DFT results

crystal  space group  case  measured  theory  remark  ionisation energy [eV]
trigonal Sr3MnSn2O9(10-10) surface  #164  terminated by half a layer of O over SrMnO, from the bulk band edges  -  r2SCAN+U  -  6.24
monoclinic GeNTe(023) surface  #12  terminated by N over half a layer of Te and N, from the bulk band edges  -  r2SCAN+rVV10  -  4.27
Ba3P2  Ia-3  (111) surface, ending in 3 Ba over 3 Ba and 3 Ba, from the bulk band edges  -  HSE  -  2.68
zinc-blende ZnS(100) surface  #216  terminated by half a layer of Zn over S, from the bulk band edges  ZnS (F-43m): ionisation energy 7.5 eV ((110) face, photoemission)  r²SCAN  -  5.81
cubic Cd3ZnSe4(110) surface  #215  terminated by Se over 2 Cd, from the bulk band edges  -  r2SCAN+rVV10  -  5.97
double perovskite Ca2InNbO6(10-1) surface  -  terminated by O over O, O and Ca, from the bulk band edges  -  r²SCAN  -  6.71
monoclinic CuAs2(10-1) surface  #14  terminated by Cu over As, from the bulk band edges  -  HSE  -  5.06
Bi6GeTe10  R-3m  (0001) surface, ending in Te over Bi, Te, Bi, Te, Te, Bi, Te and Ge, from the bulk band edges  -  r2SCAN+rVV10  -  5.13
Sr3Fe2O5  Cmmm  (110) surface, ending in half a plane of Sr over O, Sr and O, from the bulk band edges  -  r2SCAN+U  -  2.53
orthorhombic Al4CO4(110) surface  #36  terminated by Al over Al and CO2, from the bulk band edges  -  HSE  -  6.09
monoclinic Cs5FeO4(010) surface  #14  terminated by Cs over Cs and Cs, from the bulk band edges  -  r2SCAN+U+rVV10  The ionisation energy lies outside the usual range, so it may be wrong  1.67
rhombohedral Ba7Nb(BO3)6(3-2-12) surface  #148  terminated by O over 2 O, from the bulk band edges  -  HSE  -  3.59
orthorhombic Cd4Te3Se(010) surface  #25  terminated by CdSe over CdTe, from the bulk band edges  -  HSE  -  5.76
orthorhombic perovskite LaGaO3(001) surface  -  terminated by 2 O over O, from the bulk band edges  -  HSE  -  7.21
tetragonal RbPrTe4(101) surface  #125  terminated by Te over Te and RbPr, from the bulk band edges  -  r2SCAN+rVV10  4f levels left out  3.87
trigonal BaMgNiF6(10-11) surface  #163  terminated by F over Ni and F, from the bulk band edges  -  r2SCAN+U  -  7.50
MgV4O8  C2  (001) surface, ending in V2O2 over O, from the bulk band edges  -  r2SCAN+U  -  4.72
monoclinic MnFeF5(10-2) surface  #15  terminated by F over MnFeF3, from the bulk band edges  -  HSE  -  7.13
triclinic RbY(SeO3)Cl2(010) surface  #2  terminated by O over Cl, from the bulk band edges  -  r²SCAN  -  7.38
Cd2Mn3O8  C2/m  (001) surface, ending in Cd over 2 O, from the bulk band edges  -  r2SCAN+U  -  5.92
cubic Ag3Sn2Ge3P6(211) surface  #217  terminated by Ge2P2 over 2 Ag, from the bulk band edges  -  r²SCAN  -  4.92
Li2SnSe3  Cc  (11-1) surface, ending in Sn over Li, from the bulk band edges  -  HSE  -  6.36
monoclinic TbMoO4F(10-2) surface  #14  terminated by O over F and 2 O, from the bulk band edges  -  HSE  4f levels left out  8.88
monoclinic Y2AlCrO6(11-3) surface  #14  terminated by O over 3 O, from the bulk band edges  -  r2SCAN+U  -  5.97
tetragonal PdS(100) surface  -  terminated by 2 S over 3 Pd, from the bulk band edges  -  HSE  -  5.62
orthorhombic CaLaFe2O6(100) surface  #31  terminated by 2 O over 2 Fe, from the bulk band edges  -  HSE  -  6.08
monoclinic Ti3SnO8(100) surface  #3  terminated by 2 O over 2 Ti, from the bulk band edges  -  HSE  -  8.98
trigonal AlGeO3(11-20) surface  #162  terminated by 2 O over O, from the bulk band edges  -  r²SCAN  -  8.55
pyrochlore Gd2Ru2O7(100) surface  -  terminated by half a layer of Gd2Ru2 over O, from the bulk band edges  -  r²SCAN  -  3.32
monoclinic InAl3N4(10-1) surface  #8  terminated by N over 2 Al, N and InAlN2, from the bulk band edges  -  HSE  -  6.74
kermesite (Sb2OS2)  -  (1-10) slab, terminated by S over half a layer of Sb, SbO and S, from the bulk band edges  -  r2SCAN+rVV10  -  5.91
ilmenite-type CoMnO3(01-12) surface  -  terminated by O over O and Co, from the bulk band edges  -  HSE  -  6.50